Calculated properties

Within DFT-r2SCAN, LaOs3IrAs12 (space group R-3) is found to have a volume of 18.5 Å³ per atom.
In experiments on B2Pd5 (C2/c), the volume is 12.29 Å³/atom (diffraction). Within DFT-r2SCAN, B2Pd5 (space group P-3m1) is found to have a volume of 12.8 Å³ per atom.
CuSi11Y16 (space group P-4) was studied in DFT-r2SCAN, where its volume equals 24.2 Å³ per atom.
LiNiO2 (space group C2/m) was studied in r2SCAN+U, where its volume equals 8.4 Å³ per atom.
AlCa2O5Sc (space group Pnma) was studied in DFT-r2SCAN, where its volume equals 12.7 Å³ per atom.
Within DFT-r2SCAN, Sc2Se4Zn (space group P6_3mc) is found to have a volume of 23.8 Å³ per atom.
Pt2RhSn3Sr3 (space group P-62m) was studied in DFT-r2SCAN, where its volume equals 23.9 Å³ per atom.
Experiment gives Fe2O3 (R-3c) a volume of 10.06 Å³/atom (diffraction). Fe2O3 (space group C2/m) was studied in r2SCAN+U, where its volume equals 11.1 Å³ per atom.
Within r2SCAN+rVV10, PbSnTe2 (space group R-3m) is found to have a volume of 33.0 Å³ per atom.
Within r2SCAN+rVV10, ScHf2Ge4VSe12 (space group C2) is found to have a volume of 24.4 Å³ per atom.
Within DFT-r2SCAN, Co39Ni40 (space group I4/m) is found to have a volume of 10.7 Å³ per atom.
Within DFT-r2SCAN, TlY2BiO7 (space group C2221) is found to have a volume of 14.1 Å³ per atom.
CsSn15Te15F (space group P1) was studied in r2SCAN+rVV10, where its volume equals 33.0 Å³ per atom.
N3NaZr2 (space group P-3m1) was studied in DFT-r2SCAN, where its volume equals 12.9 Å³ per atom.
ErBeAl (space group P63mc) was studied in DFT-r2SCAN, where its volume equals 18.4 Å³ per atom.
Within DFT-HSE06, BaBeCd2O4 (space group I-42m) is found to have a volume of 13.7 Å³ per atom.
AlAsSe3 (space group C2/m) was studied in r2SCAN+D4, where its volume equals 28.7 Å³ per atom.
LuMnO6Sm2 (space group P2_1/c) was studied in r2SCAN+U, where its volume equals 13.0 Å³ per atom.
CdGeSr (space group Pnma) was studied in r2SCAN+rVV10, where its volume equals 25.2 Å³ per atom.
Within DFT-r2SCAN, NaHfIr4AlSi2 (space group P4/mmm) is found to have a volume of 16.0 Å³ per atom.
LaMoN3 (space group R-3c) was studied in DFT-r2SCAN, where its volume equals 12.6 Å³ per atom.
Within DFT-r2SCAN, CeLuSb2 (space group R-3m) is found to have a volume of 31.0 Å³ per atom.
Ni2O4Ti (space group Fd-3m) was studied in r2SCAN+U+rVV10, where its volume equals 10.3 Å³ per atom.
Al2O7Si2 (space group C2/c) was studied in DFT-HSE06, where its volume equals 10.6 Å³ per atom.
Al3CuN5P (space group P2_1) was studied in DFT-r2SCAN, where its volume equals 10.2 Å³ per atom.
Within DFT-HSE06, In3Ir6S4Sb (space group P2/m) is found to have a volume of 17.9 Å³ per atom.
Within r2SCAN+rVV10, Re2Sc2Ta2W3 (space group P-3m1) is found to have a volume of 16.8 Å³ per atom.
Cs2MnReN4 (space group Cmc21) was studied in DFT-r2SCAN, where its volume equals 21.3 Å³ per atom.
Within r2SCAN+rVV10, F3IO5Zn3 (space group Cmmm) is found to have a volume of 11.2 Å³ per atom.
TbAlSi2 (space group P-3m1) was studied in DFT-r2SCAN, where its volume equals 19.7 Å³ per atom.
Within DFT-r2SCAN, Ni45IrTe32 (space group Pm) is found to have a volume of 17.8 Å³ per atom.
Sr4Ta6O19 (space group I23) was studied in DFT-r2SCAN, where its volume equals 14.6 Å³ per atom.